First-principles data

DFT-HSE06 run on Ag1 Ga1 Se2 [R-3m], at the lattice parameters of AgInSe2 (remark: without LO-TO splitting) finished: top zone-centre optical mode = 192 1/cm [measured: unstrained Ag1 Ga1 Se2 (I-42d): highest zone-centre phonon 252 cm⁻¹ (by infrared spectroscopy)]
DFT-r2SCAN run on WC-type NbN, [11-20]–[1-100] shear strain: +4.5% (remark: without LO-TO splitting) finished: top zone-centre optical mode = 540 1/cm
DFT-r2SCAN run on Pd1 V1 [Pmma] (remark: without LO-TO splitting) finished: top zone-centre optical mode = 237 1/cm
DFT-PBEsol run on Ge1 K1 Mg3 P4 Rb1 [P2] (remark: without LO-TO splitting) finished: top zone-centre optical mode = 374 1/cm
DFT-r2SCAN run on Al2 Ga1 N4 Sc1 [P4mm], external pressure of 2 GPa (remark: without LO-TO splitting) finished: top zone-centre optical mode = 781 1/cm
DFT-r2SCAN run on Ge1 Hf1 O8 Si2 [Cmm2] (remark: without LO-TO splitting) finished: top zone-centre optical mode = 908 1/cm
DFT-r2SCAN run on SrAg5 [P6/mmm] (remark: without LO-TO splitting) finished: top zone-centre optical mode = 183 1/cm
DFT-r2SCAN run on hexagonal Mn3Ge [P63/mmc] (remark: without LO-TO splitting) finished: top zone-centre optical mode = 275 1/cm
DFT-PBEsol run on Cr1 Ru1 Ta1 V1 [P4mm] (remark: without LO-TO splitting) finished: top zone-centre optical mode = 335 1/cm
PET-MAD-S 1.6 (machine-learned potential) run on NaRhS2 [P-3m1] (remark: without LO-TO splitting) finished: top zone-centre optical mode = 331 1/cm
MACE-MPA-0 (machine-learned potential) run on Al3BAs3Sb [P3m1] (remark: without LO-TO splitting) finished: top zone-centre optical mode = 427 1/cm
DFT-PBEsol run on Cu2 Ge1 Ni2 [P-3m1] (remark: without LO-TO splitting) finished: top zone-centre optical mode = 292 1/cm
MACE-MPA-0 (machine-learned potential) run on Ta5Pd2 [I4/mmm], +2.4% biaxial strain in the (001) plane, other dimensions held (remark: without LO-TO splitting) finished: top zone-centre optical mode = 141 1/cm
DFT-r2SCAN run on Al1 Mn1 Mo1 W1 [F-43m] (remark: without LO-TO splitting) finished: top zone-centre optical mode = 319 1/cm
r2SCAN+D3(BJ) run on Br1 I1 [P21/c], external pressure of 4 GPa (remark: without LO-TO splitting) finished: top zone-centre optical mode = 233 1/cm
PET-OMat-S (machine-learned potential) run on Ni1 Rh3 [P-6m2] (remark: not the ground state; without LO-TO splitting) finished: top zone-centre optical mode = 253 1/cm
DFT-HSE06 run on Ca1 O6 Pb2 Pt1 [Cmmm], uniaxial [100] strain of +4.5% (remark: without LO-TO splitting) finished: top zone-centre optical mode = 645 1/cm
DFT-PBEsol run on Ag5H4F [R-3m] (remark: without LO-TO splitting) finished: top zone-centre optical mode = 687 1/cm
DFT-r2SCAN run on Mg1 Pb2 S5 Sn2 [Imm2] (remark: without LO-TO splitting) finished: top zone-centre optical mode = 267 1/cm
PET-OMAD-S (machine-learned potential) run on Ag1 Ca2 Rh2 [Immm] (remark: without LO-TO splitting) finished: top zone-centre optical mode = 235 1/cm
DFT (LDA) run on KNbO3 [P4mm] (remark: without LO-TO splitting) finished: top zone-centre optical mode = 567 1/cm [measured: KNbO3 (orthorhombic perovskite, Amm2): highest zone-centre phonon 600 cm⁻¹ (ceramic, 300 K, Raman)]
DFT-PBEsol run on CuIn4AlS8 [P-42m] (remark: without LO-TO splitting) finished: top zone-centre optical mode = 437 1/cm
DFT-PBEsol run on Cd1 F6 Si1 [R-3], +1% equibiaxial strain in (10-10) (remark: without LO-TO splitting) finished: top zone-centre optical mode = 687 1/cm
BEEF-vdW run on Br1 Cl1 I1 La1 [R3m] (remark: without LO-TO splitting) finished: top zone-centre optical mode = 252 1/cm